Formula	Space group	System	Theory	Remark	Average volume per atom [Å³/atom]	measured
WTa$_{3}$C$_{4}$	C2/m, no. 12	C2/m-ordered, unlike-pair fraction 46%	DFT (PBE)	-	11	-
Cd$_{2}$SeTe	R3m, no. 160	-	DFT (PBEsol)	-	31	-
BeGeCTe	I212121	+1.5% biaxial strain in the (010) plane	PET-MAD-S 1.6 (machine-learned potential)	-	17	-
Ga2AlN3	P3m1	+1.2% uniaxial strain along [11-20]	DFT-LDA	-	11	-
Mn3Sn	P63/mmc	no spin	DFT (PBEsol)	-	13	-
MgNaAs	P4/nmm, no. 129	biaxially strained by -0.75% in the (001) plane	optB86b-vdW	-	23	unstrained MgNaAs (P4/nmm): volume = 23.26 Å³/atom (diffraction)
marshite (copper monoiodide)	-	4 GPa	PET-OMAD-S+D3(BJ) (machine-learned potential)	-	24	CuI (F-43m) at ambient pressure: volume = 29.08 Å³/atom (diffraction)
Ni$_{2}$FeCr	Pmmm, no. 47	biaxially strained by +0.8% in the (001) plane	MEAM (force field)	-	12	-
S2 Te2 V1 W1	P3m1, trigonal	ε_biax = +3% in the (0001) plane	PBE+D3(BJ)	-	21	-
Ti$_{2}$La$_{3}$N$_{3}$O$_{4}$	I-4m2, no. 119	-	CHGNet 0.3.0 (machine-learned potential)	-	13	-
Co$_{2}$CaSrO$_{5}$	Pmmm, no. 47	biaxially strained by -1.6% in the (001) plane	DFT (PBEsol)	-	11	-
D03 triiron aluminide	-	5 GPa	MEAM (force field)	-	12	-
WSnO$_{5}$	I4mm, no. 107	-	revTPSS	-	19	-
Hg$_{2}$Cd$_{2}$STe$_{3}$	Pm, no. 6	biaxially strained by -2.4% in the (100) plane	PW91	-	33	-
Si$_{2}$CGe	Cm, no. 8	biaxially strained by -2% in the (010) plane	CHGNet 0.3.0 (machine-learned potential)	doubtful: it relaxed to a cell whose proportions differ from the given one's by over 8%	14	-
Nb$_{3}$TaIn$_{2}$Ge$_{4}$Sb$_{2}$	I4mm, no. 107	-	SevenNet-l3i5 (machine-learned potential)	-	19	-
Mo$_{3}$TiN$_{2}$	Imm2, no. 44	-	AM05	-	12	-
Ti2HgC2	P4mm	-	MACE-MPA-0 (machine-learned potential)	-	17	-
GeBiSbS$_{4}$	R3m, no. 160	-	rev-vdW-DF2	-	24	-
altaite (lead monotelluride)	-	-	DFT (PBEsol)	-	33	volume = 33.60 Å³/atom (diffraction)
IrAg3	Pmm2	-	DFT (PBEsol)	-	16	-
β-quartz silicon(IV) oxide	-	-	DFT (r2SCAN)	-	14	volume = 13.23 Å³/atom (diffraction)
silver indium disulfide	Aem2, no. 39	-	PET-OMAD-S (machine-learned potential)	-	24	AgInS2 (R-3m): volume = 19.76 Å³/atom (diffraction)
cadmium germanium diarsenide	Pmn2$_{1}$, no. 31	-	DFT (PBE)	-	27	-